DFT results

Formula & Space group & System & experiment & Functional & Remark & Result \\
\hline
rhombohedral GaInNSb & #160 & biaxial ε_∥ = +2%, (0001) plane & - & PBE & - & volume per atom 23.1 Å³ per atom \\
monoclinic GeSi₂N₄ & #11 & - & - & PET-OMAD-S+D3(BJ) (machine-learned potential) & - & volume per atom 10.9 Å³ per atom \\
rhombohedral BiNa₂SbO₆ & #146 & - & - & PBE+D3(BJ) & doubtful: it includes the strain energy of another functional's geometry & E_form -1.38 eV/atom \\
orthorhombic V₃SiO₈ & #23 & - & - & PBE+U & - & E_form -2.48 eV/atom \\
rhombohedral Au₄BeO₆ & #166 & - & - & PBE & doubtful & c 12.47 Å \\
B20 RuGe & - & - & band gap 0.15 eV (B20 cubic, ceramic, electrical resistivity) & B3LYP & doubtful: the step to a band edge, which was taken from another method's bands, may not hold here & calculated minimum direct band gap 1.094 eV \\
Sn2Si2CGe3 & R3m & - & - & GFN1-xTB (tight binding) & - & lowest optical phonon frequency at Γ (imaginary shown as negative) -47.82 1/cm \\
TaPt3S2Se6 & Pm & -1% biaxial strain in the (010) plane & - & PBE+D3(BJ) & - & longest Se–X distance (X = first-shell neighbor) 3.100 Å; relative change in the (010) interplanar spacing 0.472 % \\
orthorhombic ordered NiGe₀.₅Si₀.₅ & #25 & - & - & SCAN & - & density of states within about 0.2 eV of the Fermi energy 0.290 states/eV per atom; mean Fermi velocity ⟨v_F⟩ 6.188 10⁵ m/s \\
trigonal ZnHgCdS₃ & #156 & biaxial ε_∥ = +1%, (0001) plane & - & Stillinger-Weber (force field) & - & lowest optical phonon frequency at Γ (imaginary shown as negative) 57.28 1/cm \\
CuAl2-type FeZr₂ & - & - & - & PBEsol & - & density of states within about 0.2 eV of the Fermi energy 1.008 states/eV per atom \\
tetragonal ordered W₀.₅Mo₀.₅O₃ & #99 & biaxially strained by -2.4% in the (001) plane, cell otherwise fixed & - & PET-OMat-S (machine-learned potential) & without LO-TO splitting & highest-frequency Γ mode without LO–TO splitting 1059 1/cm \\
rhombohedral Al₂YLaO₆ & #155 & biaxial ε_∥ = -2.4%, (0001) plane & - & MACE-MPA-0 (machine-learned potential) & - & strain energy E_s 18.00 meV atom⁻¹; mean biaxial stress (tension positive) -11.45 GPa \\
spinel Co₃Se₄ & #227 & - & - & PW91 & doubtful & spin polarization around the Fermi energy -3.87 %; max. atomic spin moment m_s 0.175 μB \\
TiZrSnS₆ & - & sheet & - & HSE06 & - & calculated minimum direct band gap 1.837 eV \\
orthorhombic V₂ZrMoSi₄ & #25 & - & - & r2SCAN & - & mass per unit volume 5.647 g/cm^3; average nearest-neighbor distance ⟨d_NN⟩ 2.557 Å; a-axis length 3.202 Å; length of lattice vector b 7.826 Å; c 4.711 Å; ⟨d_NN⟩ (Mo site, 12-fold coordination) 2.763 Å \\
Zr2Pd5Zn5 & Cm & +1.6% biaxial strain in the (001) plane, other dimensions held & - & PBE & - & density of states within about 0.4 eV of the Fermi energy 0.534 states/eV per atom; strain energy E_s 6.925 meV atom⁻¹; mean biaxial stress (tension positive) 4.189 GPa \\
cubic TcN & #221 & - & - & PBE & - & calculated electronic band gap 0.00 eV \\
tetragonal NbZrCN & #123 & biaxial ε_∥ = +1.2%, (001) plane & - & PET-OMat-S (machine-learned potential) & without LO-TO splitting & highest-frequency Γ mode without LO–TO splitting 568 1/cm \\
hexagonal ZrMg & #187 & - & - & PBE & - & mass per unit volume 4.295 g/cm^3; average nearest-neighbor distance ⟨d_NN⟩ 3.055 Å; a-axis length 3.055 Å; c 5.524 Å; ⟨d_NN⟩ (Mg site, 12-fold coordination) 3.166 Å \\
W2MoN3 & P3m1 & +2% biaxial strain in the (0001) plane & - & AM05 & doubtful & strain energy E_s 11.87 meV atom⁻¹ \\
B2 AlRu & - & - & bulk modulus 208 GPa & BLYP & - & bulk modulus B 176 GPa \\
trigonal Zn₃S₂Se & #156 & - & - & PBEsol & - & a-axis length 3.854 Å; c 9.450 Å; mass per unit volume 4.633 g/cm^3; average nearest-neighbor distance ⟨d_NN⟩ 2.337 Å \\
L12 LaPd3 & Pm-3m & -3% biaxial strain in the (001) plane & - & PBEsol & - & lowest optical phonon frequency at Γ (imaginary shown as negative) 97.32 1/cm \\